[PBEsol] Ta5W2 [C2/m, no. 12], biaxially strained by -1% in the (001) plane: volume = 16.8 Å^3/atom
[rev-vdW-DF2] TaMo4Se10 [P1, no. 1], at p = 3 GPa: volume = 19.5 Å^3/atom
[PBEsol] Mg2TiSiN4 [Pmc21, no. 26]: volume = 11.4 Å^3/atom
[PET-OMat-S (machine-learned potential)] TiNiGe [P-62m, no. 189], at p = 10 GPa: volume = 13.2 Å^3/atom
[r2SCAN+rVV10] Nb2Ag [P4/nmm, no. 129]: volume = 17.6 Å^3/atom
[vdW-DF2] vacancy-ordered double perovskite Rb2PtCl6: volume = 29.0 Å^3/atom; vs measured: volume = 26.82 Å³/atom (diffraction)
[r2SCAN] Ga2PAs [P3m1, no. 156]: volume = 21.5 Å^3/atom
[r2SCAN] V2Mn3Co [R-3m, no. 166]: volume = 11.4 Å^3/atom
[SevenNet-0 (machine-learned potential)] Cr6Al2GaB6 [C2/m, no. 12]: volume = 9.6 Å^3/atom
[PBEsol] EuMgAl3 [I-4m2]: volume = 21.7 Å^3/atom
[MACE-MPA-0 (machine-learned potential)] Hg2GeTe4 [I-4], -1% biaxial strain in the (100) plane: volume = 34.6 Å^3/atom
[MACE-MPA-0 (machine-learned potential)] LaRuAuGa2 [P4/nmm, no. 129] (remark: doubtful: it relaxed to a cell whose proportions differ from the given one's by over 8%): volume = 20.6 Å^3/atom
[PET-OMat-S+D3(BJ) (machine-learned potential)] Ga4P3As [R3m, no. 160]: volume = 20.8 Å^3/atom
[PBEsol] Nb4W5Mo [P4/mmm], -0.8% uniaxial strain along [100]: volume = 16.2 Å^3/atom
[MACE-MPA-0 (machine-learned potential)] Pd2AgSb [P4/mmm, no. 123]: volume = 17.6 Å^3/atom
[PET-OMat-S (machine-learned potential)] CoNiAgAl3 [I4/mmm, no. 139], I4/mmm ordering, 100% unlike pairs: volume = 13.4 Å^3/atom
[PBEsol] B5AlP5As [P3m1, no. 156]: volume = 13.1 Å^3/atom
[revTPSS] PbSnTe2 [P4/mmm, no. 123]: volume = 33.1 Å^3/atom
[r2SCAN] VRhCoIr [Pmmm, no. 47], biaxially strained by -1.6% in the (001) plane: volume = 12.5 Å^3/atom
[rev-vdW-DF2] TiSn3S8 [P3m1, no. 156]: volume = 22.3 Å^3/atom
[PBEsol] InRhCo2C [P4/mmm, no. 123]: volume = 11.7 Å^3/atom
[mBEEF] Nb [Pm-3n]: volume = 18.0 Å^3/atom; vs measured: Nb (Im-3m): volume = 17.98 Å³/atom (diffraction)
[r2SCAN] Mg2PbCl6 [P-31m, no. 162], biaxially strained by +3% in the (0001) plane: volume = 25.7 Å^3/atom
[PBEsol] MgTaRu2 [Fm-3m, no. 225]: volume = 14.9 Å^3/atom
[PET-MAD-S 1.6 (machine-learned potential)] HfZr2Ag [P4/mmm, no. 123]: volume = 21.7 Å^3/atom
[r2SCAN+D3(BJ)] CBr3F3Ge [C2/m, no. 12], at p = 2 GPa: volume = 20.9 Å^3/atom
[PET-OMAD-S (machine-learned potential)] Ba2AlO4 [I4/mmm, no. 139]: volume = 14.4 Å^3/atom
[PBEsol] Cs2SnCl4I2 [I4/mmm, no. 139]: volume = 34.9 Å^3/atom
[AM05] CaP2GeO6 [R-3] (remark: doubtful: the cell's symmetry or starting geometry may have kept it from a lower structure): volume = 13.5 Å^3/atom
[PBEsol] Sn6GeSi3 [R3m, no. 160], biaxially strained by +3% in the (0001) plane: volume = 30.0 Å^3/atom
[AM05] AlB2-type CrB2: volume = 7.3 Å^3/atom; vs measured: volume = 7.82 Å³/atom (diffraction)
[r2SCAN] BaTiS4 [C2/c, no. 15], biaxially strained by +1% in the (100) plane: volume = 28.3 Å^3/atom